DFT results

r2SCAN0+SOC gives NaIBr6 (R-3) an atomic volume of 33.1 Å^3/atom.

DFT (r2SCAN) gives In2AlN3 (P3m1) (-0.5% uniaxial strain along [0001]) a mean transverse normal strain of 0.125 %.

hybrid DFT (HSE06) gives Al3W2V (P4/mmm) (remark: doubtful: the cell isn't fully relaxed) an electronic density of states near the Fermi level (within about 0.2 eV) of 0.783 states/eV per atom.

MS-B86bl predicts that Sr4Pt (P2/m) has an electronic density of states near the Fermi level (within about 0.4 eV) of 0.797 states/eV per atom.

DFT (r2SCAN) gives Ag3NbSe2Te2 (Cmm2) a min. optical phonon freq. at Γ (imag. as negative) of 36.72 cm⁻¹, a direction-averaged optical dielectric constant of 6.088 and a n_avg (long-wavelength limit, mean over directions) of 2.467.

PET-MAD-S 1.6 (machine-learned potential) predicts that vanadium sesquisulfide (R-3c) (at 2 GPa) has a min. optical phonon freq. at Γ (imag. as negative) of 159.5 cm⁻¹.

rVV10 gives Zn3Sb6SeS2 (Cm) (remark: doubtful: it relaxed to a cell whose proportions differ from the given one's by over 8%) an E_form of -0.28 eV/atom.

MACE-MPA-0 (machine-learned potential) gives Ag2HgSnS4 (I-42m) (+1% uniaxial strain along [001]) a min. optical phonon freq. at Γ (imag. as negative) of 31.43 cm⁻¹.

DFT (r2SCAN) gives Rb4CdP2 (R-3m) an atomic volume of 40.6 Å^3/atom.

DFT (r2SCAN) predicts that Ag2ZnSiS2Se2 (Fmm2) (remark: without LO-TO splitting) has a maximum zone-center phonon frequency (no LO-TO splitting) of 468 cm⁻¹.

r2SCAN-L gives alpha-cristobalite SiO2 (P41212) an atomic volume of 13.9 Å^3/atom. As measured, it has a volume of 14.40 Å³/atom (338 K, diffraction).

DFT (PBEsol) predicts that A15 V3Pt (Pm-3n) (+0.75% uniaxial strain along [110]) (remark: without LO-TO splitting) has a maximum zone-center phonon frequency (no LO-TO splitting) of 293 cm⁻¹.

MACE-MPA-0 (machine-learned potential) predicts that Al2BPAs2 (P3m1) has a G_Hill of 26.88 GPa, an isotropic Young's modulus in the Voigt–Reuss–Hill (VRH) scheme of 72.95 GPa, a second-order elastic constant C11 of 106.4 GPa, a second-order elastic constant C12 of 66.89 GPa, a second-order elastic constant C13 of 64.01 GPa and a second-order elastic constant C33 of 178.1 GPa.

DFT (r2SCAN) predicts that CaMg2Se3 (Immm) has an atomic volume of 22.4 Å^3/atom.

DFT (r2SCAN) gives cadmium(II) sulfate (Cmcm) an atomic volume of 13.2 Å^3/atom. Measurements on CdSO4 (Pmn21) find a volume of 12.12 Å³/atom (diffraction).

PBEsol+SOC predicts that VAu3 (I4/mmm) (remark: not the ground state) has an electronic density of states near the Fermi level (within about 0.2 eV) of 1.119 states/eV per atom, a maximum local spin moment of 2.004 Bohr magnetons and a magnitude of the largest atomic orbital magnetic moment of 0.015 Bohr magnetons.